Computed values

SrNbOsGa (space group F$\bar{4}$3m, no. 216)
functional: DFT (PBEsol)
atomic volume: 18 A^3/atom

orthorhombic Cu2GeSe3 (space group Imm2), +1% biaxial strain in the (001) plane
functional: PET-MAD-S 1.6 (machine-learned potential)
atomic volume: 22 A^3/atom
measured: unstrained Cu2GeSe3 (Cc): volume = 21.48 Å³/atom (293 K, diffraction)

Cs$_2$AuCdI (space group P4/nmm, no. 129), at p = 2 GPa
functional: PET-OMat-S (machine-learned potential)
remark: without LO-TO splitting
maximum zone-center phonon frequency (no LO-TO splitting): 104 cm-1

CaNiPdSi$_2$ (space group I$\bar{4}$m2, no. 119)
functional: HSE12s
atomic volume: 16 A^3/atom

BaNi$_2$Si (space group Pmmn, no. 59)
functional: DFT (PBEsol)
remark: without LO-TO splitting
maximum zone-center phonon frequency (no LO-TO splitting): 394 cm-1

Sc4PAs3 (space group Cmmm), -3% uniaxial strain along [010]
functional: DFT (PBEsol)
density of states within about 0.2 eV of the Fermi energy: 0.143 states/eV per atom
energy difference ΔE with respect to the unstrained lattice: 13.12 meV per atom
σ (uniaxial, tension positive): -7.639 GPa

LuNi$_4$Ga (space group F$\bar{4}$3m, no. 216)
functional: DFT (PBEsol)
atomic volume: 13 A^3/atom

CaMgZn$_2$Al (space group I$\bar{4}$m2, no. 119)
functional: r2SCAN meta-GGA
phonon contribution to the basal-plane electrical resistivity at 300 K: 10.99 μΩ-cm
e-ph resistivity at 300 K (I ∥ c): 9.569 μΩ-cm
e-ph coupling constant: 0.373
electron mean free path λ (300 K): 10.53 nm